Calculated properties

With DFT-r2SCAN, we obtain for substitutional indium on the zinc site in ordered Zn₀.₅Cd₀.₅Te (space group R3m, no. 160) (1 out of 7) a unit-cell edge length a of 4.527 Å, a c-axis length of 22.11 Å, an avg. dopant–NN distance (4 neighbors) of 2.953 Å and a lattice volume change on a per-atom basis of 2.744 %.
With DFT-r2SCAN, we obtain for Zr₄N₃ (space group Cmmm, no. 65) a unit-cell edge length a of 6.479 Å, a b-axis lattice constant of 9.164 Å, a c-axis length of 3.266 Å, a density ρ of 6.970 g/cc, an avg. NN distance rNN of 2.264 Å and an average distance from N to its 6 nearest neighbors of 2.283 Å.
With DFT-PBEsol, we obtain for Ti2OF5 (space group Imm2) a unit-cell edge length a of 5.493 Å, a b-axis lattice constant of 7.581 Å and a c-axis length of 5.493 Å.
With DFT-r2SCAN, we obtain for Cs substituting for Rb in Rb2AsH (space group Cmcm) (1 in 16) a unit-cell edge length a of 8.538 Å, a b-axis lattice constant of 8.018 Å, a c-axis length of 8.536 Å, an avg. dopant–NN distance (2 neighbors) of 3.092 Å and a lattice volume change on a per-atom basis of 1.012 %.
Experimentally, Sb2Se3 (orthorhombic, Pnma) has a density of 5.81 g/cm³. Calculations on Sb₂Se₃ (space group P2₁/c, no. 14) with rVV10 yield a unit-cell edge length a of 4.286 Å, a b-axis lattice constant of 10.23 Å, a c-axis length of 14.04 Å, a density ρ of 5.425 g/cc, an avg. NN distance rNN of 2.671 Å and a β angle of the conventional unit cell of 107.2 °.
Calculations on Ni₆Sb (space group P4/mmm, no. 123) with DFT-r2SCAN yield a unit-cell edge length a of 3.496 Å and a c-axis length of 7.221 Å.
With DFT-PBEsol, we obtain for a (110)-cut slab of Ir₂ZnAl (with a thickness of about 13 Å) a unit-cell edge length a of 4.227 Å, a b-axis lattice constant of 5.977 Å, an avg. NN distance rNN of 2.560 Å and a z_max − z_min of the atomic positions of 10.99 Å.
When Sc5Si3 (P63/mcm) is measured, a = 7.861, c = 5.812 Å (cell quoted from ICSD entry 23932). With DFT-PBEsol, we obtain for Sc₅Si₃ (space group P6₃/mcm, no. 193) a unit-cell edge length a of 7.826 Å and a c-axis length of 5.751 Å.
Calculations on Si₂CN₄ (space group Pc, no. 7) with DFT-HSE06 yield a unit-cell edge length a of 7.362 Å, a b-axis lattice constant of 5.481 Å and a c-axis length of 4.854 Å.
Calculations on MnRhAs (space group P6₃mc, no. 186) with DFT-r2SCAN yield a unit-cell edge length a of 4.074 Å and a c-axis length of 6.443 Å.
With DFT-HSE06, we obtain for substitutional cobalt on the zinc site in ilmenite-type ZnGeO₃ (12.5% Co-doped) a unit-cell edge length a of 4.962 Å, a c-axis length of 13.90 Å, an avg. dopant–NN distance (3 neighbors) of 2.021 Å and a lattice volume change on a per-atom basis of -0.038 %.
Calculations on SnPt₂SSe₅ (space group P3m1, no. 156) with r2SCAN+D3(BJ) yield a unit-cell edge length a of 3.723 Å and a c-axis length of 16.76 Å.
Calculations on Ru substituting for Au in delta-AuSn (space group P63/mmc) (1 in 16) with DFT-r2SCAN yield a unit-cell edge length a of 4.318 Å, a c-axis length of 5.600 Å, an avg. dopant–NN distance (8 neighbors) of 2.743 Å and a lattice volume change on a per-atom basis of -1.696 %.
Calculations on Cu substituting for Mn in TiMnAl2 (space group P4/mmm) (1 in 8) with DFT-PBEsol yield a unit-cell edge length a of 2.778 Å, a c-axis length of 7.373 Å, an avg. dopant–NN distance (12 neighbors) of 2.646 Å and a lattice volume change on a per-atom basis of 0.014 %.
With DFT-r2SCAN, we obtain for Ca substituting for Mg in NaMgSb (space group P4/nmm) (1 in 16) a unit-cell edge length a of 4.673 Å, a c-axis length of 7.652 Å, an avg. dopant–NN distance (12 neighbors) of 3.351 Å and a lattice volume change on a per-atom basis of 1.582 %.
With DFT-r2SCAN, we obtain for substitutional selenium on the tellurium site in Cu₂ZnSiS₂Te₂ (space group C2, no. 5) (1 out of 8) a unit-cell edge length a of 12.35 Å, a b-axis lattice constant of 5.575 Å, a c-axis length of 5.556 Å, an avg. dopant–NN distance (4 neighbors) of 2.445 Å and a lattice volume change on a per-atom basis of -1.399 %.